First-principles data

Within PBEsol, NbWPtCu in Pmm2, no. 25 is found to have an average volume per atom of 15 Å^3/atom. SbICl6 in P-421m was studied in r2SCAN+D3(BJ), where its ΔEf equals -0.6 eV atom⁻¹. Ag3Ga2BiSe6 in C2/m, no. 12 was studied in BEEF-vdW, where its average volume per atom equals 23 Å^3/atom. RbCaSbBr6 in P312 was studied in HSE06, where its ΔEf equals -1.5 eV atom⁻¹. Within r²SCAN, a 2D slab of HfTaS2Se2 (both in-plane lattice constants changed by +2.4%) is found to have an average nearest-neighbor distance of 2.545 Å, a z_max − z_min of the atomic positions of 3.207 Å, a shortest Hf–neighbor distance in the first coordination shell of 2.552 Å and a longest Hf bond length in the first coordination shell of 2.681 Å. Within HSE06+D3(BJ), CdClI in C2/m (remark: doubtful: it includes the strain energy of another functional's geometry) is found to have a ΔEf of -1.1 eV atom⁻¹. BaPd2Sb2 in I4/mmm was studied in r²SCAN, where its average volume per atom equals 25 Å^3/atom. Within PBEsol, V4CdO10 in Amm2, no. 38 is found to have an average volume per atom of 15 Å^3/atom. ScMnCl5 in C2/c (spins up-up-down-down) was studied in BEEF-vdW, where its largest on-site spin moment equals 4.414 Bohr magnetons and its energy difference ΔE with respect to the FM-initialised solution equals -1.188 meV per Mn atom. Within LDA, quaternary Heusler CrFeCoGe in F-43m is found to have an elastic constant C12 of 250.8 GPa, an elastic constant C44 of 139.0 GPa, a largest on-site spin moment of 1.581 Bohr magnetons, an E_MCA (positive: easy axis, negative: easy plane) of 0.000 meV per atom, a MCA energy density (+ easy axis, − easy plane) of 0.000 MJ/m³ and an orbital moment of the most magnetic element of -0.007 Bohr magnetons. Within r2SCAN+rVV10, CuSn in I4/mmm, no. 139 is found to have an average volume per atom of 19 Å^3/atom. Experimentally, CuSn (P63/mmc) has a volume of 19.33 Å³/atom (diffraction). Within PBEsol, Au3VO4 in I-42m, no. 121 is found to have a D(E) averaged from about 0.2 eV below to about 0.2 eV above EF of 0.392 states/eV per atom. Within LDA, Zr2TiTaS8 in P-3m1, no. 164 (remark: doubtful: it includes the strain energy of another functional's geometry) is found to have a ΔEf of -1.6 eV atom⁻¹. NpOSe in P4/nmm, no. 129 (under uniaxial strain of +1.6% in the [100] direction) was studied in r²SCAN (remark: doubtful: the cells may be in different spin or electronic states, so their differences needn't come from the stated change), where its magnetic moment per atom equals 1.0 μ_B/atom. Ru3IrGa4 in R-3m, no. 166 was studied in SevenNet-l3i5 (machine-learned potential), where its Voigt–Reuss–Hill shear modulus equals 35.63 GPa, its Hill-averaged Young's modulus equals 101.0 GPa, its elastic constant C11 equals 251.6 GPa, its elastic constant C12 equals 182.2 GPa, its elastic constant C13 equals 181.8 GPa and its elastic constant C33 equals 244.6 GPa. In2Ga2N3As in P3m1, no. 156 (under uniaxial strain of -1.6% in the [0001] direction) was studied in r²SCAN, where its average volume per atom equals 16 Å^3/atom. Au12InSn2 in I4/m, no. 87 was studied in PET-OMAD-S (machine-learned potential), where its frequency of the lowest Γ-point optical mode (negative values denote imaginary frequencies) equals 39.35 cm-1. Within PET-OMat-S (machine-learned potential), Ru3Ni3GeSi5 in P4mm, no. 99 is found to have an average volume per atom of 13 Å^3/atom. Ga4AlB3As8 in Pmm2, no. 25 was studied in PET-OMat-S (machine-learned potential), where its average volume per atom equals 20 Å^3/atom. Within PBEsol, ordered In0.3Ga0.1Al0.6As0.6Sb0.4 in C2, no. 5 (under uniaxial strain of +1% in the [100] direction) is found to have a theoretical electronic band gap of 0.6 eV. Within HSE06, ScGaNb2O8 in P-1, no. 2 (+3% (010) biaxial strain) is found to have a theoretical electronic band gap of 4.5 eV. La2Ni4AlSi3 in P-4m2, no. 115 was studied in vdW-DF-cx, where its ΔEf equals -0.8 eV atom⁻¹. Within PET-MAD-S 1.6 (machine-learned potential), Ca2GeS4 in P21/m, no. 11 (under uniaxial strain of -1.2% in the [001] direction) is found to have an average volume per atom of 23 Å^3/atom. Within r2SCAN+D3(BJ), ordered NbMo0.5W0.5Se4 in Pm, no. 6 (+2% (001) biaxial strain) (remark: doubtful: the cell's symmetry or starting geometry may have kept it from a lower structure) is found to have an average nearest-neighbor distance of 2.574 Å.